Relaxed structures from a DFT study of interstitial As in HfSiO4 (I41/amd)

They can include metastable forms and reference structures, such as a clean host or a free molecule. Learned potentials proposed many of the starting structures, and made any amorphous part.

A periodic cell (AsHf42O168Si42, charge -3), relaxed in r2SCAN with forces of up to 0.10 eV/Å left:
253
Lattice="-13.1625 0 5.9708 -6.5812 -13.1625 0 3.2906 3.2906 14.927" pbc="T T T"
O -4.488 -8.192 0.322
Si -3.29 -4.934 0.75
O -7.837 -12.207 1.093
O -6.55 -10.169 1.219
O -3.284 -6.152 1.827
O -3.291 -3.722 1.833
O -10.039 -12.755 1.887
Si -6.68 -11.482 2.243
Si -6.576 -4.924 2.238
Hf -3.303 -1.61 2.25
O -1.208 -1.65 2.633
O -7.788 -8.174 2.663
O -5.344 -8.166 2.686
O -5.376 -1.669 2.669
O -7.795 -4.939 3.312
O -5.363 -4.914 3.32
O -11.954 -11.484 3.361
O -7.804 -11.46 3.461
O -5.434 -11.206 3.48
Hf -9.88 -11.524 3.748
Si -6.575 -8.189 3.745
Hf -9.864 -4.959 3.714
Hf -3.288 -4.93 3.725
Si -6.595 -1.638 3.742
O -9.868 -7.014 4.149
O -9.788 -2.892 4.07
O -9.875 -9.442 4.158
O -3.273 -6.987 4.162
O -3.288 -2.864 4.162
O -3.298 -0.435 4.178
O -13.172 -9.445 4.816
O -13.154 -7.025 4.804
O -6.57 -6.962 4.818
O -6.612 -2.855 4.817
O 0.054 -0.459 4.777
O -6.583 -0.427 4.825
O -6.636 -9.356 4.878
Hf -13.197 -11.521 5.242
Hf -6.57 -11.478 5.208
Si -9.874 -8.225 5.232
Hf -13.164 -4.976 5.214
Hf -6.584 -4.917 5.231
Si -9.892 -1.728 5.202
Si -3.307 -1.652 5.246
O -17.555 -11.126 5.469
O -15.244 -11.556 5.629
O -11.086 -4.955 5.633
O -8.656 -4.931 5.636
O -4.507 -4.92 5.645
O -2.072 -4.937 5.648
O -11.109 -11.509 5.667
O -8.669 -11.518 5.686
O -11.104 -2.06 6.208
O -15.225 -8.228 6.309
O -11.093 -8.236 6.309
O -8.668 -8.202 6.323
O -4.488 -8.213 6.311
O -4.528 -1.66 6.32
O -8.685 -1.631 6.292
O -2.096 -1.631 6.33
Si -16.509 -11.576 6.74
Si -9.891 -11.512 6.737
Hf -13.162 -8.257 6.727
Hf -6.578 -8.211 6.72
Si -9.871 -4.922 6.722
Si -3.289 -4.928 6.722
Hf -13.226 -1.801 6.665
Hf -6.622 -1.625 6.738
O -13.182 -10.306 7.142
O -6.583 -10.286 7.147
O -13.155 -6.21 7.145
O -6.574 -6.136 7.135
O -13.2 -3.827 7.088
O -6.579 -3.709 7.132
O -0.003 0.418 7.134
O -6.555 0.428 7.168
As -11.864 0.248 7.268
O -16.495 -10.296 7.813
O -9.879 -10.292 7.82
O -9.881 -6.153 7.793
O -3.284 -6.144 7.8
O -9.819 -3.736 7.829
O -3.284 -3.716 7.805
O -3.31 0.433 7.819
O -9.279 0.534 7.915
Si -13.177 -11.509 8.239
Hf -16.455 -8.249 8.213
Hf -9.866 -8.215 8.222
Hf -3.26 -8.227 8.212
Si -13.158 -4.992 8.22
Si -6.572 -4.922 8.213
Hf -9.949 -1.574 8.188
Hf -3.305 -1.635 8.218
Si -0.006 1.642 8.2
O -14.37 -8.237 8.641
O -11.937 -8.24 8.642
O -7.788 -8.212 8.615
O -5.346 -8.219 8.621
O -7.809 -1.669 8.62
O -5.372 -1.644 8.638
O -1.222 -1.64 8.627
O -11.942 -2.106 8.714
O -11.927 -11.513 9.293
O -14.377 -4.951 9.292
O -11.947 -4.974 9.301
O -7.783 -4.935 9.294
O -5.35 -4.918 9.285
O -1.221 1.636 9.285
O 1.216 1.641 9.271
O -14.311 -11.372 9.395
Hf -16.462 -11.481 9.692
Hf -9.876 -11.505 9.709
Si -13.154 -8.225 9.721
Si -6.568 -8.222 9.693
Hf -9.864 -4.9 9.692
Hf -3.279 -4.94 9.709
Si -13.155 -1.715 9.696
Si -6.604 -1.637 9.7
Si -0.002 -1.639 9.699
O -16.41 -9.415 10.134
O -9.847 -9.429 10.133
O -9.852 -6.995 10.123
O -3.253 -7.015 10.098
O -9.825 -2.854 10.134
O -3.29 -2.855 10.12
O -9.972 -0.414 10.112
O -3.29 -0.421 10.123
O -6.598 -9.453 10.746
O -13.118 -9.416 10.827
O -13.16 -7.002 10.791
O -6.583 -6.995 10.755
O -13.274 -2.879 10.842
O -6.587 -2.845 10.791
O -6.595 -0.414 10.775
O 0 -0.423 10.777
Hf -13.16 -11.493 11.204
Si -16.427 -8.203 11.21
Si -9.857 -8.207 11.209
Si -3.265 -8.244 11.178
Hf -13.164 -4.938 11.21
Hf -6.59 -4.92 11.189
Si -9.89 -1.632 11.189
Si -3.293 -1.638 11.198
Hf -0.005 1.662 11.184
O -15.23 -11.528 11.625
O -11.095 -4.926 11.624
O -8.668 -4.905 11.588
O -4.5 -4.932 11.603
O -2.061 -4.923 11.597
O 2.06 1.629 11.56
O -4.5 1.66 11.616
O -2.073 1.653 11.615
O -17.666 -11.525 11.654
O -4.52 -8.265 12.175
O -15.213 -8.21 12.294
O -11.066 -8.207 12.285
O -8.645 -8.212 12.296
O -11.094 -1.673 12.286
O -8.666 -1.598 12.267
O -4.512 -1.628 12.271
O -2.075 -1.632 12.273
Hf -13.114 -8.221 12.713
Hf -6.563 -8.175 12.684
Si -9.864 -4.934 12.686
Si -3.277 -4.925 12.681
Hf -13.176 -1.638 12.675
Hf -6.588 -1.631 12.681
Hf -0.003 -1.638 12.687
Si -9.862 1.639 12.698
Si -3.288 1.656 12.696
O -6.689 -6.064 13.017
O -13.156 -10.298 13.12
O -6.559 -10.3 13.092
O -13.149 -6.145 13.109
O -13.155 -3.713 13.124
O -6.577 -3.678 13.112
O -6.579 0.43 13.111
O -0.017 0.431 13.089
O -3.283 -3.688 13.738
O -16.431 -10.302 13.77
O -9.86 -10.293 13.777
O -9.834 -6.15 13.77
O -3.257 -6.121 13.761
O -9.853 -3.721 13.769
O -9.861 0.425 13.784
O -3.3 0.434 13.765
Hf -9.725 -8.23 14.228
Si -13.148 -4.933 14.19
Si -6.582 -4.92 14.167
Hf -9.873 -1.648 14.176
Hf -3.291 -1.638 14.184
Si -6.58 1.643 14.191
Si -0.035 1.647 14.17
Hf -3.321 -8.214 14.255
O -5.406 -7.798 14.312
O -7.656 -8.309 14.647
O -14.335 -8.225 14.594
O -11.888 -8.227 14.605
O -7.8 -1.654 14.585
O -11.943 -1.645 14.599
O -5.363 -1.641 14.59
O -1.219 -1.625 14.598
O -5.355 -4.922 15.234
O -1.252 1.633 15.245
O -14.367 -4.934 15.262
O -11.925 -4.935 15.259
O -7.78 -4.945 15.268
O -7.797 1.636 15.268
O -5.362 1.64 15.264
O 1.159 1.603 15.267
Si -6.219 -8.301 15.698
Si -13.113 -8.234 15.677
Hf -9.844 -4.942 15.672
Hf -3.269 -4.929 15.658
Si -6.582 -1.66 15.666
Hf -9.874 1.643 15.668
Hf -3.295 1.657 15.686
O -16.418 -9.451 16.049
O -9.841 -9.443 16.108
O -9.821 -7.011 16.093
O -9.853 -2.868 16.078
O -3.279 -2.838 16.077
O -9.872 -0.44 16.085
O -3.301 -0.413 16.092
O -13.14 -9.459 16.743
O -13.139 -7.004 16.739
O -13.163 -2.854 16.749
O -6.577 -2.876 16.747
O -6.594 -0.438 16.731
O -6.448 -7.042 16.775
Si -9.845 -8.223 17.184
Hf -6.549 -4.99 17.158
Hf -13.138 -4.932 17.166
Si -9.869 -1.656 17.161
Hf -6.591 1.651 17.174
O -8.629 -4.956 17.584
O -11.05 -4.917 17.555
O -8.675 1.633 17.589
O -4.513 1.678 17.582
O -15.22 -8.266 18.213
O -11.079 -8.225 18.239
O -11.092 -1.676 18.23
O -8.655 -1.659 18.24
Si -9.917 1.64 18.644
Hf -13.169 -8.189 18.69
Si -9.852 -4.951 18.654
O -13.052 -6.072 18.999
O -13.159 -3.686 19.079
O -6.662 2.833 19.104
O -9.95 0.38 19.679
O -10.005 2.835 19.727
Si -13.142 -4.92 20.144
O -11.952 -1.659 20.557

A periodic cell (AsHf42O168Si42, charge -1), relaxed in r2SCAN:
253
Lattice="-13.1625 0 5.9708 -6.5812 -13.1625 0 3.2906 3.2906 14.927" pbc="T T T"
O -4.507 -8.214 0.311
Si -3.292 -4.931 0.745
O -6.94 -12.68 1.087
O -6.576 -10.276 1.149
O -9.862 -12.731 1.809
O -3.296 -6.146 1.826
O -3.284 -3.715 1.827
Si -6.577 -4.93 2.238
Hf -3.273 -1.638 2.234
Si -6.5 -11.453 2.298
O -1.206 -1.65 2.648
O -7.792 -8.212 2.652
O -5.365 -8.214 2.675
O -5.356 -1.641 2.657
O -11.929 -11.518 3.317
O -7.772 -11.524 3.341
O -7.795 -4.941 3.312
O -5.362 -4.915 3.317
O -5.427 -11.079 3.541
Hf -9.845 -11.52 3.73
Si -6.591 -8.205 3.75
Hf -9.866 -4.946 3.718
Hf -3.293 -4.928 3.732
Si -6.577 -1.634 3.732
O -9.861 -9.447 4.149
O -9.869 -7.019 4.144
O -9.766 -2.883 4.07
O -3.282 -2.857 4.149
O -3.289 -0.427 4.139
O -3.296 -6.993 4.154
O -13.171 -9.448 4.804
O -13.161 -7.019 4.808
O -6.573 -6.969 4.809
O -6.595 -2.852 4.809
O -6.585 -0.425 4.82
O 0.074 -0.447 4.763
O -6.695 -9.361 4.893
Hf -13.183 -11.519 5.226
Hf -6.576 -11.474 5.238
Si -9.877 -8.231 5.229
Hf -13.17 -4.957 5.219
Hf -6.584 -4.921 5.227
Si -9.884 -1.728 5.213
Si -3.297 -1.638 5.225
O -15.258 -11.518 5.607
O -11.1 -11.518 5.642
O -8.666 -11.521 5.639
O -11.09 -4.965 5.637
O -8.66 -4.944 5.634
O -4.512 -4.92 5.64
O -2.079 -4.944 5.645
O -11.087 -2.118 6.213
O -15.239 -8.211 6.304
O -11.102 -8.246 6.298
O -8.679 -8.202 6.328
O -4.511 -8.225 6.305
O -8.681 -1.647 6.313
O -4.518 -1.643 6.301
O -2.086 -1.617 6.311
Si -9.881 -11.519 6.714
Si -16.518 -11.448 6.66
Hf -13.171 -8.238 6.718
Hf -6.599 -8.212 6.724
Si -9.874 -4.963 6.716
Si -3.296 -4.931 6.719
Hf -13.153 -1.741 6.701
Hf -6.602 -1.636 6.724
O -13.179 -10.304 7.131
O -6.581 -10.296 7.149
O -13.16 -6.185 7.138
O -6.586 -6.143 7.134
O -13.237 -3.789 7.089
O -6.589 -3.713 7.132
O 0.001 0.421 7.132
O -6.586 0.43 7.152
As -11.465 0.277 7.49
O -16.448 -10.263 7.802
O -9.869 -10.304 7.797
O -9.887 -6.18 7.796
O -3.299 -6.148 7.797
O -9.809 -3.785 7.839
O -3.287 -3.714 7.797
O -3.295 0.431 7.8
O -9.431 0.513 7.897
Si -13.165 -11.508 8.224
Hf -16.456 -8.224 8.215
Hf -9.879 -8.236 8.214
Hf -3.295 -8.228 8.207
Si -13.169 -4.965 8.214
Si -6.584 -4.929 8.213
Hf -9.878 -1.734 8.229
Hf -3.293 -1.638 8.207
Si 0.005 1.637 8.21
O -14.38 -8.224 8.629
O -11.948 -8.244 8.63
O -7.803 -8.223 8.632
O -5.369 -8.223 8.623
O -7.793 -1.685 8.628
O -5.363 -1.643 8.626
O -1.218 -1.64 8.623
O -11.971 -2.106 8.693
O -11.927 -11.515 9.285
O -11.952 -4.962 9.293
O -7.791 -4.954 9.303
O -14.382 -4.946 9.296
O -5.363 -4.925 9.285
O -1.211 1.641 9.292
O 1.222 1.637 9.29
O -14.331 -11.436 9.357
Hf -16.43 -11.482 9.734
Si -13.165 -8.23 9.709
Si -6.582 -8.226 9.705
Hf -9.872 -4.954 9.708
Hf -3.29 -4.933 9.7
Si -13.162 -1.727 9.714
Si -6.58 -1.651 9.704
Si 0 -1.639 9.699
Hf -3.284 1.644 9.701
O -16.405 -9.422 10.133
O -9.87 -9.45 10.123
O -9.877 -7.019 10.123
O -3.31 -7.009 10.104
O -9.821 -2.881 10.14
O -3.286 -2.858 10.115
O -9.931 -0.439 10.113
O -3.288 -0.426 10.115
O -13.149 -9.433 10.804
O -6.582 -9.444 10.782
O -13.169 -7.013 10.789
O -6.575 -7.012 10.786
O -6.577 -2.861 10.79
O -6.584 -0.427 10.777
O 0.004 -0.423 10.778
O -13.266 -2.881 10.856
Hf -13.149 -11.51 11.198
Si -16.45 -8.207 11.204
Si -9.874 -8.234 11.201
Si -3.303 -8.232 11.174
Hf -13.171 -4.944 11.211
Hf -6.584 -4.935 11.194
Si -9.879 -1.646 11.199
Si -3.29 -1.641 11.194
Hf 0.007 1.649 11.195
O -15.23 -11.527 11.618
O -8.657 -4.952 11.614
O -11.092 -4.933 11.613
O -4.507 -4.915 11.595
O -2.073 -4.936 11.608
O -4.498 1.644 11.61
O -2.065 1.648 11.611
O 2.08 1.674 11.609
O -17.659 -11.541 11.653
O -15.238 -8.207 12.289
O -11.089 -8.228 12.281
O -8.658 -8.227 12.279
O -4.509 -8.231 12.268
O -11.089 -1.679 12.284
O -8.658 -1.623 12.275
O -4.508 -1.638 12.27
O -2.074 -1.636 12.273
Hf -13.162 -8.229 12.695
Hf -6.588 -8.219 12.69
Si -9.874 -4.94 12.69
Si -3.295 -4.916 12.679
Hf -13.166 -1.645 12.686
Hf -6.583 -1.643 12.684
Hf 0 -1.638 12.684
Si -9.858 1.634 12.707
Si -3.282 1.647 12.689
O -13.161 -10.304 13.107
O -6.575 -10.296 13.107
O -13.162 -6.156 13.108
O -6.583 -6.14 13.092
O -13.16 -3.721 13.124
O -6.582 -3.715 13.101
O -6.576 0.426 13.104
O 0 0.434 13.093
O -16.435 -10.304 13.774
O -9.867 -10.298 13.767
O -9.878 -6.156 13.77
O -3.34 -6.13 13.752
O -9.863 -3.724 13.769
O -3.287 -3.703 13.76
O -9.852 0.421 13.787
O -3.285 0.432 13.767
Hf -3.3 -8.189 14.144
Hf -9.872 -8.226 14.187
Si -13.161 -4.941 14.19
Si -6.577 -4.931 14.18
Hf -9.872 -1.651 14.182
Hf -3.289 -1.639 14.18
Si -6.576 1.641 14.185
Si 0.004 1.643 14.18
O -5.394 -8.166 14.542
O -14.382 -8.233 14.599
O -11.948 -8.234 14.596
O -7.805 -8.22 14.6
O -7.797 -1.659 14.585
O -5.362 -1.653 14.587
O -11.944 -1.644 14.596
O -1.222 -1.624 14.597
O -14.381 -4.942 15.263
O -11.942 -4.94 15.263
O -7.793 -4.942 15.26
O -5.362 -4.923 15.26
O -7.792 1.643 15.262
O -5.357 1.644 15.259
O -1.213 1.649 15.259
O 1.218 1.611 15.256
Si -13.164 -8.237 15.677
Si -6.571 -8.217 15.665
Hf -9.865 -4.937 15.673
Hf -3.284 -4.936 15.672
Si -6.581 -1.654 15.663
Hf -9.866 1.64 15.677
Hf -3.284 1.653 15.676
O -16.471 -9.447 16.07
O -9.861 -9.438 16.083
O -9.866 -7.009 16.09
O -9.856 -2.863 16.081
O -3.281 -2.854 16.084
O -9.878 -0.433 16.09
O -3.295 -0.42 16.088
O -13.161 -7.008 16.74
O -13.166 -2.855 16.748
O -6.58 -2.866 16.75
O -6.584 -0.433 16.728
O -13.16 -9.454 16.753
O -6.56 -7.008 16.753
Si -9.857 -8.226 17.17
Hf -13.148 -4.925 17.163
Hf -6.57 -4.941 17.167
Si -9.869 -1.65 17.165
Hf -6.574 1.643 17.169
O -11.065 -4.907 17.556
O -8.641 -4.945 17.583
O -8.653 1.612 17.574
O -4.495 1.678 17.571
O -15.246 -8.244 18.199
O -11.074 -8.231 18.243
O -11.089 -1.664 18.238
O -8.652 -1.645 18.244
Hf -13.164 -8.188 18.646
Si -9.866 -4.941 18.653
Si -9.864 1.646 18.659
O -13.052 -6.076 18.996
O -13.175 -3.685 19.072
O -6.657 2.842 19.12
O -9.935 0.409 19.714
O -9.802 2.853 19.747
Si -13.152 -4.916 20.136
O -14.322 -7.803 20.346
O -11.957 -1.661 20.553

A periodic cell (AsHf42O168Si42, charge +1), relaxed in r2SCAN with forces of up to 0.18 eV/Å left:
253
Lattice="-13.1625 0 5.9708 -6.5812 -13.1625 0 3.2906 3.2906 14.927" pbc="T T T"
O -4.558 -8.04 0.245
Si -3.301 -4.936 0.757
O -6.63 -12.72 1.137
O -6.519 -10.271 1.17
O -9.875 -12.724 1.826
O -3.297 -6.154 1.843
O -3.3 -3.716 1.83
Si -6.561 -11.53 2.242
Si -6.595 -4.897 2.249
Hf -3.287 -1.64 2.237
O -7.81 -8.212 2.646
O -5.363 -8.228 2.618
O -5.356 -1.634 2.653
O -1.215 -1.644 2.651
O -11.93 -11.505 3.323
O -7.783 -11.489 3.305
O -7.811 -4.923 3.321
O -5.373 -4.922 3.317
Hf -9.855 -11.516 3.732
Si -6.569 -8.226 3.716
Hf -9.889 -4.954 3.737
Hf -3.302 -4.915 3.738
Si -6.574 -1.645 3.73
O -9.88 -9.445 4.144
O -9.894 -7.022 4.147
O -9.88 -2.905 4.15
O -3.294 -2.852 4.144
O -3.282 -0.421 4.144
O -3.287 -7.004 4.16
O -13.186 -9.451 4.831
O -6.566 -9.441 4.796
O -13.199 -7.023 4.821
O -6.574 -7.007 4.794
O -6.58 -2.86 4.809
O -6.574 -0.427 4.809
O 0.001 -0.419 4.806
Hf -13.122 -11.524 5.239
Hf -6.56 -11.511 5.221
Si -9.876 -8.234 5.23
Hf -13.172 -4.947 5.23
Hf -6.597 -4.933 5.222
Si -9.863 -1.687 5.224
Si -3.291 -1.637 5.224
O -17.561 -12.083 5.63
O -15.181 -11.547 5.623
O -11.064 -11.51 5.643
O -8.636 -11.509 5.628
O -11.103 -4.954 5.642
O -8.669 -4.953 5.637
O -4.52 -4.933 5.638
O -2.09 -4.929 5.641
O -11.091 -8.233 6.309
O -8.655 -8.226 6.298
O -4.513 -8.199 6.328
O -11.088 -1.663 6.291
O -8.652 -1.653 6.303
O -4.508 -1.638 6.303
O -2.075 -1.64 6.302
O -15.242 -8.178 6.356
Si -9.844 -11.51 6.718
Hf -13.139 -8.229 6.741
Hf -6.586 -8.221 6.71
Si -9.884 -4.946 6.719
Si -3.307 -4.928 6.721
Hf -13.163 -1.658 6.717
Hf -6.579 -1.646 6.718
Si -16.325 -11.535 6.785
O -6.575 -10.291 7.124
O -13.169 -6.157 7.138
O -6.605 -6.152 7.118
O -13.176 -3.723 7.133
O -6.603 -3.719 7.121
O -6.559 0.431 7.139
O 0.008 0.44 7.125
O -13.156 -10.301 7.158
O -9.848 -10.292 7.795
O -9.884 -6.159 7.801
O -3.303 -6.141 7.806
O -9.882 -3.727 7.796
O -3.303 -3.712 7.801
O -3.271 0.435 7.793
O -9.778 0.411 7.862
O -16.179 -10.358 7.979
Si -13.131 -11.525 8.233
Si -6.572 -11.506 8.205
Hf -9.865 -8.225 8.216
Hf -3.299 -8.218 8.223
Si -13.176 -4.937 8.214
Si -6.61 -4.936 8.197
Hf -9.865 -1.654 8.223
Hf -3.292 -1.633 8.208
Hf -16.416 -8.221 8.303
O -11.938 -8.225 8.634
O -7.798 -8.216 8.619
O -5.367 -8.218 8.631
O -11.948 -1.63 8.613
O -7.793 -1.65 8.623
O -5.363 -1.646 8.625
O -1.222 -1.623 8.613
O -14.363 -8.204 8.655
O -18.492 -11.534 9.268
O -11.903 -11.509 9.292
O -14.392 -4.935 9.296
O -11.962 -4.936 9.293
O -7.82 -4.937 9.287
O -5.391 -4.939 9.265
O -1.204 1.655 9.287
O 1.223 1.66 9.287
O -14.309 -11.569 9.355
Hf -16.395 -11.534 9.747
Hf -9.854 -11.51 9.703
Si -13.142 -8.221 9.727
Si -6.586 -8.216 9.702
Hf -9.895 -4.937 9.702
Hf -3.338 -4.918 9.699
Si -13.16 -1.639 9.701
Si -6.58 -1.642 9.704
Si -0.011 -1.628 9.694
O -9.869 -9.436 10.118
O -9.882 -7.005 10.12
O -3.302 -6.996 10.13
O -9.883 -2.87 10.118
O -3.277 -2.848 10.115
O -9.869 -0.445 10.136
O -3.286 -0.416 10.112
O -16.465 -9.424 10.163
O -13.154 -9.439 10.8
O -6.596 -9.432 10.782
O -13.156 -7.003 10.801
O -6.591 -7.002 10.786
O -13.162 -2.853 10.782
O -6.599 -2.859 10.781
O -6.567 -0.436 10.795
O -0.004 -0.417 10.782
Si -16.457 -8.209 11.232
Si -9.885 -8.221 11.196
Si -3.279 -8.226 11.188
Hf -13.179 -4.926 11.2
Hf -6.624 -4.922 11.182
Si -9.877 -1.66 11.206
Si -3.292 -1.629 11.193
Hf -6.558 1.64 11.207
Hf 0.004 1.662 11.186
O -4.555 -4.841 11.54
O -17.662 -11.512 11.621
O -15.223 -11.513 11.634
O -11.116 -4.932 11.611
O -8.686 -4.93 11.613
O 2.076 1.626 11.593
O -4.494 1.656 11.612
O -2.062 1.661 11.61
O -2.116 -4.954 11.684
O -4.52 -8.256 12.251
O -15.238 -8.209 12.301
O -11.096 -8.222 12.281
O -8.67 -8.216 12.276
O -11.095 -1.654 12.284
O -8.662 -1.656 12.286
O -4.51 -1.621 12.271
O -2.077 -1.625 12.276
Si -16.449 -11.512 12.703
Hf -13.165 -8.221 12.701
Hf -6.62 -8.213 12.678
Si -9.904 -4.931 12.691
Si -3.41 -4.882 12.687
Hf -13.167 -1.633 12.687
Hf -6.588 -1.64 12.687
Hf -0.004 -1.594 12.677
Si -3.279 1.667 12.687
O -13.157 -10.291 13.117
O -6.578 -10.284 13.101
O -13.192 -6.146 13.112
O -6.624 -6.143 13.104
O -13.192 -3.709 13.11
O -6.612 -3.712 13.101
O -6.578 0.432 13.104
O 0.004 0.45 13.102
O -16.45 -10.292 13.777
O -9.872 -10.283 13.768
O -9.909 -6.148 13.77
O -3.699 -6.048 13.764
O -9.907 -3.72 13.775
O -3.361 -3.655 13.763
O -9.871 0.431 13.778
O -3.28 0.452 13.766
Hf -3.411 -8.302 14.102
Hf -9.885 -8.216 14.181
Si -13.199 -4.927 14.182
Si -6.651 -4.925 14.178
Hf -9.881 -1.647 14.185
Hf -3.301 -1.598 14.173
Si -6.578 1.647 14.183
Si 0.003 1.665 14.183
O -14.387 -8.208 14.616
O -11.95 -8.204 14.605
O -7.825 -8.218 14.597
O -5.41 -8.214 14.582
O -7.81 -1.655 14.597
O -1.223 -1.651 14.595
O -11.953 -1.633 14.594
O -5.374 -1.643 14.596
O -14.407 -4.934 15.284
O -11.991 -4.935 15.274
O -7.862 -4.94 15.261
O -5.471 -4.867 15.308
O -7.792 1.639 15.265
O -5.36 1.637 15.261
O 1.216 1.647 15.265
O -1.214 1.661 15.259
Si -13.165 -8.208 15.679
Si -6.614 -8.219 15.677
Hf -9.914 -4.936 15.675
Hf -3.46 -4.82 15.666
Si -6.594 -1.66 15.67
Hf -9.868 1.64 15.672
Hf -3.283 1.661 15.674
O -16.438 -9.441 16.086
O -9.864 -9.437 16.088
O -9.876 -7.004 16.091
O -9.903 -2.871 16.096
O -3.327 -2.824 16.093
O -9.871 -0.435 16.088
O -3.288 -0.406 16.084
O -13.143 -9.453 16.741
O -6.592 -6.998 16.748
O -13.193 -2.852 16.735
O -13.164 -7.022 16.802
O -6.609 -2.867 16.762
O -6.587 -0.448 16.752
Hf -13.216 -4.912 17.135
Hf -6.567 1.59 17.148
Si -9.844 -8.222 17.162
Hf -6.643 -4.931 17.187
Si -9.884 -1.65 17.169
O -11.149 -4.978 17.606
O -8.704 -4.94 17.588
O -8.647 1.632 17.583
O -4.492 1.631 17.568
O -11.067 -8.238 18.235
O -11.102 -1.638 18.245
O -15.231 -8.243 18.253
O -8.67 -1.663 18.25
Hf -13.082 -8.385 18.604
Si -9.876 1.605 18.646
Si -9.915 -4.95 18.671
O -13.098 -3.685 19.016
O -6.498 2.772 19.004
O -13.231 -6.162 19.213
O -9.874 0.403 19.736
O -9.919 2.817 19.726
Si -13.092 -4.787 20.163
O -11.959 -1.652 20.57
As -14.57 -6.85 20.696
